Simulation summary

Within PBEsol, α-magnesium bismuthide in P-3m1, #164 is found to have a stiffness matrix element C44 of 14.48 GPa, a Poisson's ratio from the Hill-averaged bulk and shear moduli of 0.325, a longitudinal acoustic velocity (polycrystalline average) of 3.224 km s⁻¹, a shear sound speed (polycrystalline) of 1.641 km s⁻¹ and a Debye temperature derived from elastic moduli of 181.2 K. Measurements on Mg3Bi2 (P-3m1) find a longitudinal speed of sound of 3.12 km/s (polycrystal, resonant ultrasound spectroscopy), a transverse speed of sound of 1.522 km/s (polycrystal, resonant ultrasound spectroscopy) and a Debye temperature of 175 K (single crystal, calorimetric, T^3 term of low-temperature heat capacity).
Within PET-MAD-S 1.6 (machine-learned potential), Al4NP3 in R3m, #160 is found to have a stiffness matrix element C44 of 50.53 GPa.
AlAuCo in P3m1, #156 was studied in EAM (force field) (remark: doubtful: it relaxed to a cell whose proportions differ from the given one's by over 8%), where its stiffness matrix element C44 equals 36.13 GPa, its Poisson's ratio from the Hill-averaged bulk and shear moduli equals 0.365, its longitudinal acoustic velocity (polycrystalline average) equals 4.315 km s⁻¹, its shear sound speed (polycrystalline) equals 1.992 km s⁻¹ and its Debye temperature derived from elastic moduli equals 270.7 K.
InLi3 in Fm-3m, #225 was studied in PBEsol, where its stiffness matrix element C44 equals 28.51 GPa and its Poisson's ratio from the Hill-averaged bulk and shear moduli equals 0.257.
Within SevenNet-0 (machine-learned potential), Hf2ZrTiN4 in R3m is found to have a stiffness matrix element C44 of 137.6 GPa, a Poisson's ratio from the Hill-averaged bulk and shear moduli of 0.333, a longitudinal acoustic velocity (polycrystalline average) of 6.346 km s⁻¹, a shear sound speed (polycrystalline) of 3.175 km s⁻¹ and a Debye temperature derived from elastic moduli of 472.3 K.
NbP3Ta2 in P-3m1, #164 was studied in PET-OMat-S (machine-learned potential), where its stiffness matrix element C44 equals 117.0 GPa, its Poisson's ratio from the Hill-averaged bulk and shear moduli equals 0.319, its longitudinal acoustic velocity (polycrystalline average) equals 5.408 km s⁻¹, its shear sound speed (polycrystalline) equals 2.787 km s⁻¹ and its Debye temperature derived from elastic moduli equals 366.6 K.
Hf2Si2SeS in P4mm was studied in PBE (remark: doubtful), where its stiffness matrix element C44 equals 88.28 GPa, its Poisson's ratio from the Hill-averaged bulk and shear moduli equals 0.223, its longitudinal acoustic velocity (polycrystalline average) equals 5.074 km s⁻¹, its shear sound speed (polycrystalline) equals 3.031 km s⁻¹ and its Debye temperature derived from elastic moduli equals 383.7 K.
Ta in Im-3m was studied in PBEsol, where its stiffness matrix element C44 equals 75.91 GPa, its Poisson's ratio from the Hill-averaged bulk and shear moduli equals 0.349, its longitudinal acoustic velocity (polycrystalline average) equals 4.198 km s⁻¹, its shear sound speed (polycrystalline) equals 2.024 km s⁻¹ and its Debye temperature derived from elastic moduli equals 259.9 K. In experiments on it, the C44 is 82.5 GPa (bcc, 298 K), the Poisson's ratio is 0.342 (fiber), the longitudinal speed of sound is 4.1 km/s (polycrystal, 293 K), the transverse speed of sound is 2036 m/s (293 K) and the Debye temperature is 245 K (representative value).